HSEsol run on CoCr₆Nb₂NiZr₂ [P2/m, No. 10] finished: mean atomic volume = 13.5 Å³ per atom
rMS-RPBEl run on Co₆CuTa [P4/mmm, No. 123] finished: density of states within about 0.2 eV of the Fermi energy = 0.650 states/eV per atom, spin polarisation near the Fermi level = -84.50 %, largest local magnetic moment (spin contribution) = 1.750 μB
r2SCAN run on Sr6LiMgIn4 [C2/m] finished: mean atomic volume = 34.3 Å³ per atom
r2SCAN run on In2GaAlSe4 [I-4] finished: mean atomic volume = 27.9 Å³ per atom
HSE06 run on Hg₄S₄SeZn [R3m, No. 160] finished: calculated electronic band gap = 0.66 eV
r2SCAN run on Ruddlesden-Popper Ba₂O₄Zr [I4/mmm, No. 139] finished: crystal density = 6.018 g/cm3, average nearest-neighbor distance = 2.257 Å, lattice constant a = 4.196 Å, cell length c = 13.47 Å, ⟨d_NN⟩ (Zr site, 6-fold coordination) = 2.105 Å; vs experiment: a = 4.205, c = 13.587 Å (diffraction)
HSE06 run on GaAlBP3 [Cm] finished: calculated smallest valence-to-conduction band gap at the same k-point = 1.913 eV, orientationally averaged effective hole mass (harmonic average) = 0.294 m₀
r2SCAN run on Mo4TaN4 [I4/m] finished: crystal density = 10.57 g/cm3, average nearest-neighbor distance = 2.155 Å, lattice constant a = 6.759 Å, cell length c = 4.271 Å, ⟨d_NN⟩ (Ta site, 4-fold coordination) = 2.165 Å
PBEsol run on FeGeSn₂Sr [I4mm, No. 107] finished: mean atomic volume = 22.3 Å³ per atom
PBEsol run on CoMg₂Sc₂ [I4/mmm, No. 139], at 2 GPa finished: calculated electronic band gap = 0.00 eV
r2SCAN+D3(BJ) run on Se₅V [Cmcm, No. 63], spins alternating (001) planes (remark: doubtful) finished: density of states within about 0.4 eV of the Fermi energy = 0.176 states/eV per atom
r2SCAN run on CoGePt₃Si₃ [Pm, No. 6], -2.4% biaxial strain in the (010) plane, other dimensions held finished: average nearest-neighbor distance = 2.336 Å, smallest first-neighbour distance of cobalt = 2.296 Å, d_max from Co to its first coordination shell = 2.916 Å
r2SCAN+SOC run on Se₆TaTi₂ [C2/m, No. 12] finished: density of states within about 0.2 eV of the Fermi energy = 0.404 states/eV per atom
r2SCAN run on Bi₂BrClO₈Sb₄ [I4/mmm, No. 139] finished: ΔH_f = -1.33 eV/atom
rev-vdW-DF2 run on Ti3SiC4 [P-6m2] finished: mean atomic volume = 11.4 Å³ per atom
BEEF-vdW run on AuPd₃Sb₆Sn₂ [R3̄, No. 148] finished: mean atomic volume = 25.0 Å³ per atom
r2SCAN+SOC run on La12PdAuIn4 [P-62m] finished: density of states within about 0.4 eV of the Fermi energy = 1.169 states/eV per atom
PBEsol run on AsCuN₂ [C2, No. 5] finished: reflectance R at λ = 589 nm = 29.54 %, optical constant n at 589 nm = 2.973, optical extinction coefficient at a wavelength of 589 nm = 1.046, optical constant n at 193 nm = 2.049, optical extinction coefficient at a wavelength of 193 nm = 1.441
LDA run on InNb₃Ru₄ [R3̄m, No. 166] finished: density of states within about 0.2 eV of the Fermi energy = 1.021 states/eV per atom
r2SCAN-L run on Al₂Au₂GeO₆ [C2/m, No. 12] (remark: doubtful) finished: orientationally averaged effective hole mass (harmonic average) = 1.832 m₀
r2SCAN run on Ba2TaGeO6 [P4/mmm] finished: density of states within about 0.2 eV of the Fermi energy = 0.074 states/eV per atom, Hill-averaged shear modulus G_H = 90.91 GPa, isotropic Young's modulus in the Voigt–Reuss–Hill (VRH) scheme = 220.5 GPa, elastic modulus C11 = 309.2 GPa, elastic modulus C12 = 94.57 GPa, elastic modulus C13 = 70.51 GPa
MACE-MPA-0 (machine-learned potential) run on In4GaP4Sb [Imm2] finished: ΔH_f = -0.21 eV/atom
HSE06 run on C₁₄H₁₈Br₂At₂N₂ [P1̄, No. 2], at 1.5 GPa finished: mean atomic volume = 11.9 Å³ per atom
PET-OMat-S (machine-learned potential) run on Co₃Ir₃Ta₂ [Pm, No. 6] finished: ΔH_f = -0.46 eV/atom